SCAN gives wurtzite beryllium oxide (P63mc) ((11-20) plane strained biaxially by +1.5%) an energy relative to the unstrained structure of 4.382 meV atom⁻¹ and a mean in-plane stress (negative in compression) of 7.625 GPa.
HSE06 gives TiGeO4 (I41/a) a theoretical smallest direct gap of 4.346 eV.
r2SCAN gives Co5Ni (P2/m) a net spin moment of 1.64 μB/atom.
PET-OMat-S (machine-learned potential) gives SnPd5 (C2/m) an E_f of -0.37 eV/atom.
BLYP predicts that SnLiRbCl6 (P312) has an average high-frequency dielectric constant of 2.635, an orientationally averaged refractive index in the long-wavelength limit of 1.623 and a n_e − n_o of -0.081.
PET-MAD-S 1.6 (machine-learned potential) gives AlMoTi2N2 (Imm2) (at p = 16 GPa) an average volume per atom of 11.1 Å3/atom.
When ZrO2 (P42/nmc) is measured, the volume is 11.16 Å³/atom (diffraction). rigid-ion Morse (force field) predicts that ZrO2 (zirconium dioxide) (P42/nmc) (remark: doubtful) has an average volume per atom of 11.0 Å3/atom.
PBEsol gives Ni2RhSc (P4/mmm) a minimum optical phonon frequency ω_min at the Γ point (imaginary modes negative) of 160.7 cm-1.
MACE-MPA-0 (machine-learned potential) gives Ga3AlP4 (Cm) (remark: without LO-TO splitting) a highest phonon wavenumber at q = 0 (without LO–TO splitting) of 423 cm-1.
rev-vdW-DF2 predicts that CuScSe2 (R-3m) (remark: without LO-TO splitting) has a highest phonon wavenumber at q = 0 (without LO–TO splitting) of 314 cm-1.
LDA predicts that ZnLiCsO2 (P3m1) (remark: doubtful: it includes the strain energy of another functional's geometry) has an E_f of -1.64 eV/atom.
r2SCAN+SOC predicts that CuTi2Ge (P4/mmm) has a N(E) within ~0.2 eV of E_F of 0.908 states/eV per atom.
As measured, unstrained SiC (phase not stated, 6-layer polytype) has a static permittivity of 9.7 (given for both 3C and 6H polytypes). PBEsol gives 2H-silicon carbide (+1.5% shear, axes [1-100] and [11-20]) a low-frequency dielectric constant of 10.7.
r2SCAN+D3(BJ) predicts that HgNO2 (P21/c) (at 6 GPa) has a minimum optical phonon frequency ω_min at the Γ point (imaginary modes negative) of 27.87 cm-1.
DSH+SOC gives half-Heusler PtTiGe (F-43m) ((110) plane strained biaxially by -3%) a theoretical smallest direct gap of 2.198 eV.
r2SCAN gives BiPdEr (F-43m) a minimum optical phonon frequency ω_min at the Γ point (imaginary modes negative) of 114.9 cm-1.
PBEsol predicts that Ga4CuNi2 (I4/mmm) has a second-order elastic constant C33 of 172.7 GPa, a second-order elastic constant C44 of 71.69 GPa, a ν (Hill average) of 0.348, a longitudinal sound speed in the polycrystalline material of 4.913 km s⁻¹, a polycrystalline transverse sound velocity of 2.375 km s⁻¹ and a Debye temperature from elastic constants of 333.9 K.
MACE-MPA-0 (machine-learned potential) predicts that P2SSe2 (Immm) has a maximum zone-centre vibrational frequency of the computational cell of 294.4 cm-1.
Measurements on NiWO4 (P2/c) find an ordered moment of 2.25 μB (for Ni, by neutron diffraction, on a single crystal). HSE06 predicts that wolframite-type nickel tungstate ((100) plane strained biaxially by -3%) (remark: not the ground state) has a max. atomic spin moment m_s of 1.748 Bohr magnetons, an energy relative to the unstrained structure of 18.27 meV atom⁻¹ and a mean in-plane stress (negative in compression) of -9.166 GPa.
mBEEF predicts that MoTiTaS6 (P3m1) has a N(E) within ~0.2 eV of E_F of 0.410 states/eV per atom.
PBEsol predicts that Mg4ZnS4Te (Imm2) has a low-frequency dielectric constant of 7.7.
vdW-DF-cx predicts that Ti4Hf2CN5 (P3m1) has a N(E) within ~0.4 eV of E_F of 0.365 states/eV per atom.
rev-vdW-DF2 predicts that Rb3TlCl4 (I4/mmm) (remark: without LO-TO splitting) has a highest phonon wavenumber at q = 0 (without LO–TO splitting) of 139 cm-1.
PBEsol predicts that Zn3Se2Te (Imm2) ((001) plane strained biaxially by +1.5%) (remark: doubtful) has a low-frequency dielectric constant of 11.1.